Simulation summary

According to r²SCAN, Cu5O10Rb4 [C2/m, #12] has an enthalpy of formation of -1.01 eV/atom.
At the r²SCAN level, C5GdHfTa3 [R3m, #160] shows a maximum local magnetic moment of 6.91 Bohr magnetons, a saturation magnetic polarisation J_s of 0.00 T, an absolute value of the spin polarization at E_F of 0.0 % and an energy by which FM order is favored over the best competing order of -1 meV per magnetic atom.
At the PBE level, Ag3CuGd2Mg2 [Pn-3m, #224] shows a net magnetic moment μ of 1.86 μB/atom.
According to r²SCAN, Ni2Re3Ta2W2 [I4/mmm, #139] has a net magnetic moment μ of 0.00 μB/atom.
At the r2SCAN+rVV10 level, AsHg4ISe [R3m, #160] shows a cell volume per atom of 33.2 Å3/atom.
According to r²SCAN, Pr2SiO4(CN2) [P-1] has a cell volume per atom of 13.6 Å3/atom.
According to r²SCAN, F4LuNa [R-3m, #166] has a theoretical density of 5.71 g/cc and an atomisation energy per atom of 5.38 eV/atom.
At the r²SCAN level, AgAuS [I41/amd, #141] shows an enthalpy of formation of -0.10 eV/atom.
According to r²SCAN, FeAlO(PO4) [C2/m] has a bulk modulus B of 90 GPa.
According to r²SCAN, KPbCl5 [I4mm] has an enthalpy of formation of -1.14 eV/atom.
At the HSE06 level, O5S2Ti2Y2 [I4/mmm, #139] shows a calculated lowest direct bandgap of 1.96 eV. In the lab, O5S2Ti2Y2 (I4/mmm) shows a band gap of 1.9 eV (Ruddlesden-Popper type layered perovskite, tetragonal, powder, UV-vis diffuse reflectance spectroscopy).
According to PBE, CaF6GaRb [F-43m, #216] has a calculated band gap of 6.18 eV.
According to HISS, half-Heusler InLiSn has a HISS-predicted energy gap of 0.29 eV and an offset of the lowest direct gap above the band gap calculated with HISS of 0.07 eV.
At the HSE06 level, β-OPb shows a calculated band gap of 2.93 eV. When OPb (Pbcm) is measured, the band gap is 2.5 eV (orthorhombic beta).
At the r2SCAN+rVV10 level, Ba2S4Si [Pnma, #62] shows a cell volume per atom of 25.9 Å3/atom.
According to r2SCAN+rVV10, Ag2FeIO6 [R-3, #148] has a cell volume per atom of 11.4 Å3/atom.
According to r2SCAN+U, F6LiNiRb2 [C2/m, #12] has an enthalpy of formation of -2.63 eV/atom.
At the r²SCAN level, Mg6O8Pt [Cmmm, #65] shows a cell volume per atom of 10.1 Å3/atom.
At the r²SCAN level, Ba5HgSb3 [P63/mcm, #193] shows a net magnetic moment μ of 0.00 μB/atom.
According to r2SCAN+U, Mn2ScMoO6 [P1] has a net magnetic moment μ of 0.00 μB/atom.
At the HSEsol level, Ca2PdN2 [Immm] shows a calculated band gap of 2.07 eV.
At the r²SCAN level, BCLi [P63/mmc, #194] shows a shear modulus of 140 GPa and a modulus of elasticity of 324 GPa.
At the r²SCAN level, BH4NaS4 [I-4, #82] shows a theoretical density of 1.52 g/cc and an atomisation energy per atom of 3.31 eV/atom.
According to r²SCAN, AuRhSn2Th2 [P63mc, #186] has a cell volume per atom of 25.8 Å3/atom.
According to r²SCAN, Fe4O5 [Cmcm, #63] has a maximum local magnetic moment of 3.65 Bohr magnetons, a saturation magnetic polarisation J_s of 0.01 T, an absolute value of the spin polarization at E_F of 0.0 % and an energy by which FM order is favored over the best competing order of -81 meV per magnetic atom.
At the HSE06+D3 level, TlHgAuSe2 [P2/c] shows a calculated lowest direct bandgap of 1.14 eV, a theoretical density of 9.63 g/cc and an energy above the lowest-energy combination of other phases of 56 meV atom⁻¹.
According to r²SCAN, Al2C4GdSi2 [P-3m1, #164] has a maximum local magnetic moment of 7.00 Bohr magnetons, a saturation magnetic polarisation J_s of 0.00 T, an absolute value of the spin polarization at E_F of 0.0 % and an energy by which FM order is favored over the best competing order of -6 meV per magnetic atom.
At the PBE level, Ru5Ta3Ti2 [R-3m, #166] shows a cell volume per atom of 15.5 Å3/atom.
At the r²SCAN level, Ta3Si [I-4] shows a theoretical density of 14.09 g/cc, an energy above the lowest-energy combination of other phases of 27 meV atom⁻¹, an atomisation energy per atom of 7.59 eV/atom and a Fermi-level density of states of 0.52 per eV per atom. As measured, Ta3Si (PTi3 type, P42/n) has a density of 14.11 g/cm³.
At the r²SCAN level, BaHgPb [P63/mmc, #194] shows a bulk modulus B of 32 GPa.
At the r²SCAN level, BH6LiMg [P-1, #2] shows a theoretical density of 0.96 g/cc and an atomisation energy per atom of 2.88 eV/atom.
According to PBE, B4SZr3 [R-3m, #166] has a calculated band gap of 0.00 eV.